Simulation summary

Crystal  Symmetry  System  experiment  Method  Remark  Result
tungsten(IV) oxide  Fm-3m, #225  (001) biaxial strain, ε = -0.5%  unstrained WO2 (P21/c): volume 11.09 Å³/atom (diffraction)  MS-B86bl  -  atomic volume 10.0 Å³/atom
CaCdF4  P4/mmm, #123  -  -  LDA (VWN)  doubtful: it includes the strain energy of another functional's geometry  ΔH_mix relative to CaF2 (Fm-3m) and CdF2 (Fm-3m) 3.516 meV/atom
AlGa3SbAs3  Pm, #6  -  -  DFT-HSE06  -  E_form -0.42 eV per atom
Sc3Si5  P-62m, #189  -  -  MS0  -  atomic volume 16.9 Å³/atom
cesium hexafluoroaurate(V)  R-3, #148  (10-10) biaxial strain, ε = -3%  -  DFT-r2SCAN  -  lowest zone-center optical phonon frequency (negative if imaginary) 63.42 1/cm; one-third of the trace of the high-frequency dielectric tensor 2.511; long-wavelength index of refraction (isotropic average) 1.585
Mo6IrAl  P4/mmm, #123  -  -  PET-MAD-S 1.6 (machine-learned potential)  -  lowest zone-center optical phonon frequency (negative if imaginary) 101.2 1/cm
MgInCu3Ag  R3m, #160  -  -  optB86b-vdW  -  electronic density of states near the Fermi level (within about 0.2 eV) 0.423 states/eV per atom
InGaAl2Sb4  P-42m, #111  -  -  DFT-PBEsol  -  electron effective mass m* 0.12 m_0
NiAs-type scandium monotelluride  P6_3/mmc, #194  ε = +2% along [1-100], all other strain components zero  -  DFT (LDA)  doubtful  average Fermi velocity 3.061 10⁵ m/s
scheelite-type scandium orthovanadate  I4_1/a, #88  (001) biaxial strain, ε = +1.5%  unstrained ScVO4 (I41/amd): optical gap 3.49 eV (77 K, lowest band of the luminescence excitation spectrum)  GW (G0W0@r2SCAN)  -  calculated band gap 4.04 eV
In2Ga4AlP7  Imm2, #44  -2% strain applied along the [100] axis  -  DFT-r2SCAN  -  strain-induced change in total energy 3.583 meV/atom; longitudinal stress in uniaxial tension (+) or compression (−) -2.661 GPa
K3Sc2AlSb3H3  R3, #146  -  -  MS1  doubtful  electron effective mass m* 1.18 m_0
Rb3KS2  P-4m2, #115  -  -  DFT-r2SCAN  -  calculated band gap 2.37 eV
Sn3TeS2Se3  P3m1, #156  -  -  rVV10  without LO-TO splitting  maximum zone-center phonon frequency (no LO-TO splitting) 288 1/cm
Zn5SSe2Te2  R3m, #160  -  -  DFT-r2SCAN  -  harmonic mean of the directional hole effective masses 0.275 m_0
Rb2ZrF4Cl2  C2/m  -  -  DFT-r2SCAN  -  atomic volume 22.5 Å³/atom